Compound & Symmetry & System & Method & Remark & Maximum zone-center phonon frequency (no LO-TO splitting) [cm^-1] & measured \\
\hline
RbCdClBr$_2$ & P2$_1$/m, no. 11 & +1.5% equibiaxial strain in (001), other strain components zero & DFT (PBEsol) & without LO-TO splitting & 247 & - \\
GeSn & Pmna, no. 53 & - & r2SCAN meta-GGA & without LO-TO splitting & 264 & - \\
Au$_2$CdZn$_3$AlGaS$_8$ & P1, no. 1 & - & r2SCAN meta-GGA & without LO-TO splitting & 453 & - \\
SnSi$_7$ & Cm, no. 8 & biaxially strained by -1.6% in the (001) plane & DFT (PBEsol) & without LO-TO splitting & 511 & - \\
Ba$_4$Zn$_3$AgGe$_4$ & I$\bar{4}$2m, no. 121 & - & optB88-vdW & without LO-TO splitting & 166 & - \\
CS$_2$ & R$\bar{3}$c, no. 167 & - & HSE06+D3(BJ) & without LO-TO splitting & 1595 & CS2 (Cmce): highest zone-centre phonon 1530 cm⁻¹ (ATR infrared) \\
Cs$_2$LiInCl$_6$ & P$\bar{3}$m1, no. 164 & ε = +1.5% along [1$\bar{1}$00], all other strain components zero & DFT (PBEsol) & without LO-TO splitting & 340 & unstrained Cs2LiInCl6 (R-3m): highest zone-centre phonon 321 cm⁻¹ (powder, Raman) \\
Ga$_3$TeSe$_2$ & Cm, no. 8 & biaxially strained by -1% in the (001) plane & PET-OMAD-S+D3(BJ) (machine-learned potential) & without LO-TO splitting & 302 & - \\
TaNi$_2$ & Cmmm, no. 65 & - & r2SCAN meta-GGA & without LO-TO splitting & 234 & - \\
HfScZn$_2$ & Fm$\bar{3}$m, no. 225 & - & DFT-LDA & without LO-TO splitting & 235 & - \\
V2MoCu & P4/nmm & - & DFT (PBEsol) & without LO-TO splitting & 302 & - \\
Ta$_2$GaC & R3m, no. 160 & - & HSE06 hybrid DFT & without LO-TO splitting & 687 & - \\